Computed values

| crystal | space group | system | theory | remark | result | observed |
|---|---|---|---|---|---|---|
| LaF3 | P-3m1, No. 164 | under 12 GPa | DFT-PBEsol | - | volume 15 Å³/atom | LaF3 (P-3c1) at ambient pressure: volume 13.69 Å³/atom (diffraction) |
| CuCo4AlSe8 | F-43m, No. 216 | ε_[111] = -0.5%, uniaxial | DFT-PBE | - | energy relative to the unstrained cell 0.182 meV/atom; uniaxial stress, positive in tension -0.611 GPa | - |
| Pb2F3Cl | R3m, No. 160 | - | DFT-PBEsol | - | calculated smallest direct gap 3.913 eV | - |
| NiAgPt2 | P4/mmm, No. 123 | same cell size and shape as NiAgCu2 | DFT (LDA) | - | magnetic moment 0.0 μB/atom | - |
| wurtzite AlAs | - | -1.5% isotropic strain within the (0001) plane | GFN1-xTB (tight binding) | - | energy relative to the unstrained cell 4.361 meV/atom; mean in-plane stress, positive in tension -2.206 GPa | - |
| In3Al3P4As2 | Cm, No. 8 | +1.6% isotropic strain within the (010) plane | PBEsol+D3 | - | electron effective mass 0.11 m_e | - |
| Rb4PtPdC4 | P-3m1, No. 164 | +1.5% isotropic strain within the (0001) plane | DFT-PBEsol | - | lowest optical phonon at the zone centre (negative if imaginary) 34.34 cm⁻¹ | - |
| ZnGeN2 | Pna21 | on the lattice of ZnSiN2 | DFT-PBE | - | hole mass (harmonic mean over directions) 0.547 m_e | - |
| CrTaS4 | Cmmm, No. 65 | same cell size and shape as CrTaSe4 | DFT-PBE | - | density of states within about 0.2 eV of the Fermi level 0.431 states/eV per atom; spin polarisation near the Fermi level 74.25 %; largest spin moment on one atom 2.817 μB | - |
| vacancy-ordered double perovskite Cs2HfCl6 | - | same cell size and shape as Cs2GeCl6 | HSE06@PBE | - | calculated band gap 5.8 eV | unstrained Cs2HfCl6 (Fm-3m): optical gap 5.6 eV (powder, photoluminescence excitation maximum of the intrinsic 375 nm emission) |
| PdPt3SiGe3 | Pm, No. 6 | -1.6% isotropic strain within the (010) plane | DFT-PBEsol | - | volume 16 Å³/atom | - |
| MoFe2Al | Fm-3m, No. 225 | - | MACE-MPA-0 (machine-learned potential) | not the ground state | bulk modulus 212 GPa | - |
| ordered W0.375Mo0.625N | Cm, No. 8 | - | PET-MAD-S 1.6 (machine-learned potential) | - | formation energy -0.5 eV/atom | - |
| Fe3Co4Pt | Cmmm, No. 65 | ε_[001] = -2.4%, uniaxial | EAM (force field) | doubtful: it relaxed to a cell whose proportions differ from the given one's by over 8% | energy relative to the unstrained cell 4.299 meV/atom; uniaxial stress, positive in tension -4.888 GPa | - |
| CuAu-ordered AgInSe2 | - | - | B3PW91 | - | calculated smallest direct gap 0.729 eV | AgInSe2 (chalcopyrite, I-42d): band gap 1.24 eV (300 K) |
| rock-salt TiN | Fm-3m | -0.5% uniaxial strain along [110] | MEAM (force field) | - | lowest optical phonon at the zone centre (negative if imaginary) 540.8 cm⁻¹ | - |
| ilmenite-type CdSnO3 | - | - | RPBE | - | electron effective mass 0.18 m_e | - |
| HfZr2TiN4 | Imm2 | - | PET-MAD-S 1.6 (machine-learned potential) | - | volume 11 Å³/atom | - |
| Hg2SeTe | R3m | - | DFT-PBEsol | - | density 7.937 g/cm³; mean distance to the nearest neighbour 2.700 Å; lattice constant a 4.481 Å; lattice constant c 21.93 Å; mean distance from the Hg site to its 4 nearest neighbours 2.745 Å | - |
| ScAlN2 | Fd-3m | - | DFT (LDA) | doubtful: it includes the strain energy of another functional's geometry | energy relative to the P4/mmm order -105.1 meV/atom | - |
| Cu4SnP10 | R3m | - | DFT-PBEsol | - | lattice constant a 7.194 Å; lattice constant c 17.65 Å; density 4.299 g/cm³; mean distance to the nearest neighbour 2.230 Å | - |
| Mg3PSb | P3m1, No. 156 | - | PET-MAD-S 1.6+D3(BJ) (machine-learned potential) | without LO-TO splitting | highest zone-center phonon 312 cm-1 | - |
| Cu2TaCo3 | Cm | - | DFT-r2SCAN | - | magnetic moment 0.6 μB/atom | - |
| Fe2TlP | Pnma, No. 62 | - | DFT-PBE | - | volume 15 Å³/atom | - |